Computed values

formula & symmetry & case & functional & remark & result & experiment \\
\hline
Al2ScYN4 & I-4m2, no. 119 & - & DFT (PBEsol) & - & ΔHf -1.45 eV per atom & - \\
CsRhS2 & R-3m & - & r2SCAN meta-GGA & - & bulk modulus B0 70 GPa & - \\
Mo4Ta2C3 & C2/m, no. 12 & C2/m-type order, 50% pairs of dissimilar atoms & PET-OMat-S (machine-learned potential) & without LO-TO splitting & top zone-centre optical mode 670 cm^-1 & - \\
NbHf7C2N2 & Pmm2, no. 25 & - & DFT (PBEsol) & - & D(E) averaged from about 0.4 eV below to about 0.4 eV above EF 0.479 states/eV per atom & - \\
AgTi3 & Pm-3m, no. 221 & - & BLYP & - & calculated Eg 0.00 eV & - \\
C16H11N3 & P-1 & at 3 GPa & r²SCAN+D3(BJ) & - & cell volume per atom 8.2 Å³/atom & C16H11N3 (P-1) at ambient pressure: volume = 9.89 Å³/atom (293 K, diffraction) \\
full-Heusler AlCo2Mn & - & -1.5% (001) biaxial strain & DFT (PBEsol) & - & cell volume per atom 11.0 Å³/atom & - \\
In2SrAs2 & R-3m, no. 166 & - & SevenNet-l3i5 (machine-learned potential) & - & bulk modulus B0 39 GPa & - \\
Pb4CdS2Se3 & R3m & - & DFT (PBEsol) & - & ΔHf -0.52 eV per atom & - \\
CuGePS & R3m & - & HSE06 hybrid DFT & - & calculated minimum vertical band gap 0.651 eV & - \\
Si4AsN3O2 & P1, no. 1 & P1-type order, 46% pairs of dissimilar atoms & HSE12 & doubtful: it includes the strain energy of another functional's geometry & energy per atom referenced to the P1-ordered phase with 54% unlike pairs 0.001 meV/atom & - \\
Ni4PtPdMn4 & P4/m, no. 83 & - & DFT (PBEsol) & - & net magnetization 1.68 μB/atom & - \\
PbGe3Si14C2 & Pm, no. 6 & -2% (100) biaxial strain & r2SCAN meta-GGA & - & strain energy 9.883 meV/atom; average in-plane stress (σxx + σyy)/2 (tensile > 0) -4.054 GPa & - \\
VPtGeSi & P4mm, no. 99 & - & DFT (PBEsol) & - & lowest q = 0 optical phonon frequency ν_opt (minus sign if imaginary) 127.0 cm^-1 & - \\
NbAsO5 & P4/nmm, no. 129 & - & rSCAN & doubtful & directional harmonic mean hole mass ⟨1/mh*⟩⁻¹ 2.289 m_0 & - \\
GeBiSbSe4 & - & 2D sheet & GW (G0W0@r²SCAN) & - & calculated minimum vertical band gap 0.935 eV & - \\
RhBaO6Br & P312, no. 149 & - & PBEsol+DMFT & - & calculated Eg 1.61 eV & - \\
NbCo6Mo & P4/mmm & - & SevenNet-l3i5 (machine-learned potential) & without LO-TO splitting & top zone-centre optical mode 243 cm^-1 & - \\
Ni2PtCoSi4 & Pm, no. 6 & +2% uniaxial deformation along [100] & DFT (PBEsol) & doubtful & strain energy 2.275 meV/atom & - \\
ZrAg3KSe2S2 & Cmm2, no. 35 & +3% (001) biaxial strain & r²SCAN0 & - & calculated Eg 3.01 eV & - \\
C4H4O2 & P-1, no. 2 & at a pressure of 4 GPa & r²SCAN+D3(BJ) & without LO-TO splitting & top zone-centre optical mode 3155 cm^-1 & - \\
ZnRu4Cr3 & R-3m, no. 166 & - & DFT (PBEsol) & - & D(E) averaged from about 0.2 eV below to about 0.2 eV above EF 1.163 states/eV per atom; spin polarization near the Fermi level 75.17 %; maximum local spin moment 1.420 μB & - \\
Mo2VPb2Se10 & P-3m1, no. 164 & - & MS-B86bl & - & D(E) averaged from about 0.4 eV below to about 0.4 eV above EF 0.676 states/eV per atom; spin polarization near the Fermi level 15.19 %; maximum local spin moment 1.525 μB & - \\
Ta4AlPb & I422 & - & r2SCAN meta-GGA & - & D(E) averaged from about 0.2 eV below to about 0.2 eV above EF 0.694 states/eV per atom & - \\
ordered SrPb2O2Br0.5Cl1.5 & P1, no. 1 & - & rev-vdW-DF2 & - & cell volume per atom 24.7 Å³/atom & - \\
PtSe2O6F2 & P-3 & - & r²SCAN+rVV10 & - & ΔHf -0.65 eV per atom & - \\
RuMn3Cr4 & Pmmm, no. 47 & - & r2SCAN meta-GGA & - & cell volume per atom 11.4 Å³/atom & - \\
InSbS3 & P3m1, no. 156 & at the lattice parameters of InSbSe3 & r²SCAN+SOC & - & directional harmonic mean hole mass ⟨1/mh*⟩⁻¹ 0.793 m_0 & - \\
Pt4Rh3 & Immm, no. 71 & +2.4% uniaxial deformation along [001] & PET-MAD-S 1.6 (machine-learned potential) & - & strain energy 4.668 meV/atom; axial stress under uniaxial loading (tensile positive) 3.993 GPa & - \\
zircon-type ScPO4 & - & +2.4% strain along the [100] axis, no transverse cell relaxation & HSE06 hybrid DFT & - & calculated Eg 6.57 eV & unstrained ScPO4 (I41/amd): optical gap = 7.0 eV (single crystal, excitonic) \\
Sn2C7Si & Cm, no. 8 & - & r2SCAN meta-GGA & - & average of the 4 shortest interatomic distances from the C site 1.850 Å & - \\
Sr3Tl & P4/mmm & on the lattice of Sr3Al & HSE12s & - & elastic constant C44 15.66 GPa; ν (Hill average) 0.263; polycrystalline P-wave velocity 2.829 km/s; transverse elastic wave velocity in the polycrystal 1.604 km/s; Debye temperature derived from elastic moduli 151.1 K & - \\